Computed values

1. KBiO2 in P63/mmc: SevenNet-l3i5 (machine-learned potential) mean atomic volume 21.3 Å³ per atom; vs expt.: KBiO2 (C2/c): volume = 18.92 Å³/atom (diffraction)
2. Al2IrRh in P4/mmm, no. 123: DFT (PBEsol) formation energy per atom -0.99 eV atom⁻¹
3. Al3GaP2N6 in P3m1, no. 156, on the lattice of GaAl3B2N6: DFT (PBE) mean nearest-neighbor separation 1.785 Å, mean first-shell distance ⟨R⟩ for the P site 1.666 Å
4. SiGe in Cm: optB88-vdW computed band-gap energy 0.62 eV; vs expt.: Si0.5Ge0.5 (alloy, amorphous): optical gap = 1.43 eV (film, hydrogenated a-Si,Ge:H, about 50 at.% Ge, magnetron sputtered, Tauc plot)